Simulation summary

Q: What does DFT (PBE) give for cubic perovskite F3KMn?
A: The net magnetic moment μ is 0.00 μB per atom.

In the lab, BaCO3 (Pnma) shows a volume of 15.19 Å³/atom (diffraction).
Q: What does DFT (r2SCAN) give for monoclinic BaCO3 [P2_1/m]?
A: The volume per atom is 15.7 Å³/atom.

Task: estimate the r2SCAN+rVV10 result for half-Heusler BiPdY [F-43m].
Answer: ΔEf -1.05 eV atom⁻¹

Task: estimate the DFT (PBE) result for Cu2LaMg [P6_3/mmc].
Answer: crystallographic density Dx 5.72 g/cc, energy above the lowest-energy combination of other phases 3 meV per atom, cohesive energy of the solid 3.38 eV atom⁻¹ and electronic density of states at the Fermi level N(EF) 0.84 per eV per atom

Task: estimate the DFT (r2SCAN) result for Ba4Hg5In3 [Pm].
Answer: net magnetic moment μ 0.00 μB per atom

In the lab, Li3O4Ta (alloy, Fm-3m) shows a band gap of 4.65 eV.
Q: What does hybrid DFT (HSE06) give for Li3O4Ta [I-42m]?
A: The calculated Eg is 6.97 eV.

Q: What does r2SCAN+rVV10 give for F6SrTh [P4_2/m] (ISPIN = 1)?
A: The G-modulus is 11 GPa and the tensile modulus is 32 GPa.

Task: estimate the r2SCAN+U result for Sr2MnO4F2·H2O [P-42_1m] (remark: the magnetic order is undecided).
Answer: maximum local magnetic moment 0.84 Bohr magnetons, μ0M 0.00 T and lowest energy among non-FM spin configurations, referenced to FM 0.0 meV per magnetic atom

Q: What does DFT (PBE) give for F4Fe2O3Zr [Pmna]?
A: The maximum local magnetic moment is 2.85 Bohr magnetons, the μ0M is 0.00 T, the unsigned degree of spin polarisation at EF is 0.0 % and the lowest energy among non-FM spin configurations, referenced to FM is -567 meV per magnetic atom.

Task: estimate the r2SCAN+U result for MnFeO3 [Cc].
Answer: maximum local magnetic moment 3.87 Bohr magnetons, μ0M 0.00 T and lowest energy among non-FM spin configurations, referenced to FM -136 meV per magnetic atom

Q: What does r2SCAN with spin-orbit coupling give for As4Cd2GeSi [I-4]?
A: The CBM Rashba splitting parameter calculated with r²SCAN is 0.04 eV Å and the r2SCAN VBM valley splitting is 0.000 meV.

Task: estimate the DFT (r2SCAN) result for Cl6K2Th [I4/mmm].
Answer: crystallographic density Dx 2.82 g/cc, energy above the lowest-energy combination of other phases -6 meV per atom and cohesive energy of the solid 4.14 eV atom⁻¹